Simulation summary

r²SCAN predicts that orthorhombic Cu2S2SiTe (No. 44) has a lowest zone-center optical phonon frequency (negative if imaginary) of 70.63 cm⁻¹.
GGA-PBEsol gives rhombohedral Mg2Se4TeZn3 (No. 160) an electron effective mass of 0.11 m₀.
GGA-PBEsol gives Cs2HgI (Cmcm) a shear modulus (VRH average) of 3.64 GPa, a VRH-averaged elastic modulus E of 9.24 GPa, a ν (Hill average) of 0.270, an isotropic aggregate V_P of 1.587 km s⁻¹, a S-wave velocity of the polycrystalline material of 0.890 km s⁻¹ and a Debye temperature from elastic wave velocities of 78.20 K.
LDA gives monoclinic Cd3Mg2S4Se (No. 8) a calculated minimum direct band gap of 1.631 eV.
SCAN predicts that hexagonal N4Ta3W (No. 187) has an electronic density of states near the Fermi level (within about 0.4 eV) of 0.293 states/eV per atom.
r²SCAN gives tetragonal BCaCu2Zn2 (No. 123) (on the lattice of CaRu2Zn2B) an average distance from each atom to its closest neighbor of 2.336 angstrom and an average Cu-site bond length (2 nearest neighbors) of 2.094 angstrom.
HSE gives NbZrGe2As2 (P4mm) a lowest zone-center optical phonon frequency (negative if imaginary) of 84.08 cm⁻¹.
rVV10 predicts that SnGeIn2S5 (R3m) has a lowest zone-center optical phonon frequency (negative if imaginary) of 29.39 cm⁻¹.
PBEsol+SOC predicts that NiSnO3 (R-3) has a magnetization M of 0.40 μB per atom.
PET-OMat-S (machine-learned potential) predicts that SrEuAu2P2 (Imm2) has a lowest zone-center optical phonon frequency (negative if imaginary) of 51.83 cm⁻¹.
r²SCAN+rVV10 gives cubic Ba3OSn (No. 221) (on the lattice of Sr3SnO) an electronic density of states near the Fermi level (within about 0.2 eV) of 0.113 states/eV per atom.
r²SCAN+rVV10 predicts that Fe5Ge (Cmmm) has an electronic density of states near the Fermi level (within about 0.2 eV) of 0.547 states/eV per atom, a DOS spin polarization near E_F of -40.46 % and a maximum local spin moment of 2.805 Bohr magnetons.
r²SCAN gives KIrS2 (R3m) (-1.5% uniaxial strain along [0001]) a calculated E_gap of 1.50 eV.
PET-OMat-S (machine-learned potential) predicts that monoclinic AgAlMgTe3 (No. 8) has a shear modulus (VRH average) of 14.02 GPa, a VRH-averaged elastic modulus E of 37.48 GPa, a ν (Hill average) of 0.336, an isotropic aggregate V_P of 3.512 km s⁻¹, a S-wave velocity of the polycrystalline material of 1.745 km s⁻¹ and a Debye temperature from elastic wave velocities of 182.6 K.
r²SCAN gives monoclinic Al2As2InSb (No. 6) a hole effective mass m_h* harmonically averaged over directions of 0.200 m₀.
r²SCAN+SOC gives orthorhombic Hg4S2SeTe (No. 38) a formation energy of -0.23 eV per atom.
N12 gives cubic gallium orthoniobate (No. 216) (-0.75% uniaxial strain along [110]) (remark: without LO-TO splitting) a highest Γ-point phonon frequency of 1021 cm⁻¹.
optB86b-vdW gives orthorhombic Pb3SSeTe (No. 63) a volume per atom of 30.0 A^3/atom.
r²SCAN gives rhombohedral BaP2Ti (No. 166) a volume per atom of 22.8 A^3/atom.
r²SCANh gives monoclinic ORa2Rb2S2 (No. 8) a calculated E_gap of 2.10 eV.
HSE predicts that orthorhombic sodium tetrathiophosphate (No. 31) has a calculated minimum direct band gap of 3.984 eV. In the lab, Na3PS4 (P-421c) shows a band gap of 4.05 eV (powder, UV-vis diffuse reflectance).
GGA-PBEsol predicts that trigonal Al3As4Ga (No. 156) has a calculated E_gap of 1.06 eV. Measurements on Ga0.25Al0.75As (alloy, F-43m) find a band gap of 2.0 eV (300 K, indirect, Schottky barrier photoresponse).
r²SCAN+rVV10 predicts that hexagonal CuGeZn2 (No. 194) (on the lattice of IrZn2Ge) has an electronic density of states near the Fermi level (within about 0.2 eV) of 0.300 states/eV per atom.
SevenNet-0 (machine-learned potential) gives tetragonal PtRh2V3 (No. 123) a C44 of 75.38 GPa, a ν (Hill average) of 0.408, an isotropic aggregate V_P of 5.250 km s⁻¹, a S-wave velocity of the polycrystalline material of 2.073 km s⁻¹ and a Debye temperature from elastic wave velocities of 290.6 K.